Calculated properties

Within DFT-PBEsol, zirconium orthogermanate in Cmmm, No. 65 (under an applied pressure of 4 GPa) is found to have a volume per atom of 10.9 Å³/atom. As measured, ZrGeO4 (I41/a) at ambient pressure has a volume of 10.41 Å³/atom (diffraction).
S2 Sb1 in C2/m, No. 12 was studied in HSE06+D3(BJ), where its volume per atom equals 23.4 Å³/atom.
Co1 Rh1 Ta1 Zn1 in I-4m2, No. 119 (under an applied pressure of 20 GPa) was studied in hybrid DFT (HSE06), where its electronic DOS in a window of about ±0.2 eV centered on the Fermi energy equals 0.241 states/eV per atom and its mean Fermi velocity ⟨vF⟩ equals 7.337 10⁵ m/s.
Within DFT-PBEsol, lead metaantimonate in C2/m, No. 12 (remark: without LO-TO splitting) is found to have a top zone-centre optical mode of 735 cm-1.
Within PET-OMat-S (machine-learned potential), Au4 Bi1 In2 P1 in I4/mmm, No. 139 is found to have an enthalpy of formation of 0.01 eV per atom.
MgYPdRh in F-43m (on the lattice of MgYPdAg) was studied in DFT (r2SCAN), where its room-temperature resistivity equals 17.2 μΩ cm.
Within rigid-ion Morse (force field), Ge1 O4 Ti1 in Cc, No. 9 ((100) biaxial strain, ε = -2%) (remark: doubtful; without LO-TO splitting) is found to have a top zone-centre optical mode of 1041 cm-1.
Cd5 Cu1 Pd2 in Cmmm, No. 65 (fixed Pd2Cd5Au cell) was studied in AM05, where its electronic DOS in a window of about ±0.2 eV centered on the Fermi energy equals 0.333 states/eV per atom.
Cu1 In1 Mg1 S1 Te2 in Cm, No. 8 was studied in MACE-MPA-0 (machine-learned potential), where its arithmetic mean of the Voigt and Reuss shear moduli equals 17.68 GPa, its Hill-averaged Young's modulus equals 47.04 GPa, its ω_max(Γ) of the simulation cell equals 274.1 cm-1, its energy of mixing ΔE_mix (reference states: MgCuInTe3 and MgCuInS3, both in space group Cm) equals 25.84 meV per atom, its isotropic Poisson ratio (VRH) equals 0.331 and its polycrystalline longitudinal sound velocity equals 3.857 km/s.
Within HISS, Al1 Ga2 P1 Sb2 in P3m1, No. 156 ((10-10) biaxial strain, ε = -2%) is found to have a volume per atom of 25.0 Å³/atom.
B19 TiPd in Pmma, No. 51 was studied in hybrid DFT (HSE06), where its lowest zone-centre optic mode frequency (negative when imaginary) equals 79.42 cm-1.
dimagnesium silicide in Fm-3m, No. 225 was studied in DFT-PBEsol, where its lowest zone-centre optic mode frequency (negative when imaginary) equals 260.8 cm-1, its mean phonon thermal conductivity κph at a temperature of 300 K equals 11.06 W m⁻¹ K⁻¹ and its isotopically pure lattice thermal conductivity κ_pure at 300 K, averaged over x, y and z equals 11.78 W m⁻¹ K⁻¹. When Mg2Si (Fm-3m) is measured, the thermal conductivity is 7.78 W/(m K) (300 K).
Li2InGaSe4 in I-4 (+2% uniaxial strain along [001]) was studied in DFT (r2SCAN) (remark: without LO-TO splitting), where its top zone-centre optical mode equals 354 cm-1.
Al3 Ir2 in P-3m1, No. 164 was studied in DFT (r2SCAN), where its density ρ equals 9.978 g cm⁻³, its average nearest-neighbour interatomic distance equals 2.496 angstrom, its unit-cell parameter a equals 4.180 angstrom, its unit-cell parameter c equals 5.119 angstrom and its average distance from the Ir site to its 11 nearest neighbors equals 2.664 angstrom.
hexagonal Pd2Ge was studied in SevenNet-l3i5 (machine-learned potential) (remark: without LO-TO splitting), where its top zone-centre optical mode equals 212 cm-1.
Pt1 S6 Sn1 Ti1 in R3, No. 146 was studied in r2SCAN+D3(BJ)+SOC, where its volume per atom equals 20.8 Å³/atom.
Within v2-sregTM, Al1 Co1 Cu1 Ru1 in I4/mmm, No. 139 is found to have an electronic DOS in a window of about ±0.4 eV centered on the Fermi energy of 0.796 states/eV per atom, a DOS spin polarization near EF of -34.01 % and a largest atomic spin magnetic moment of 1.564 μ_B.
Within PET-OMat-S (machine-learned potential), Ac1 Bi1 Rb2 S4 in P2/m, No. 10 (under an applied pressure of 4 GPa) (remark: without LO-TO splitting) is found to have a top zone-centre optical mode of 268 cm-1.
Ag1 Ni1 Ru2 in P4mm, No. 99 was studied in MACE-MPA-0 (machine-learned potential), where its enthalpy of formation equals 0.24 eV per atom.
Within DFT-PBEsol, Hg1 Mg3 Te6 Zn2 in P3m1, No. 156 is found to have a bulk modulus of 40 GPa.
In2 Pd1 in I4/mcm, No. 140 was studied in mBEEF, where its volume per atom equals 20.4 Å³/atom.
Within vdW-DF3-opt1, B1 Hf1 S1 Ti1 in R3m, No. 160 is found to have an electronic DOS in a window of about ±0.2 eV centered on the Fermi energy of 0.466 states/eV per atom and a mean Fermi velocity ⟨vF⟩ of 3.710 10⁵ m/s.
Ti4Cd in Fmmm was studied in optPBE-vdW, where its volume per atom equals 18.0 Å³/atom.
Within hybrid DFT (HSE06), Cu1 P1 Pt1 S2 in Cmc21, No. 36 is found to have a harmonic mean of the directional hole effective masses of 0.454 m₀.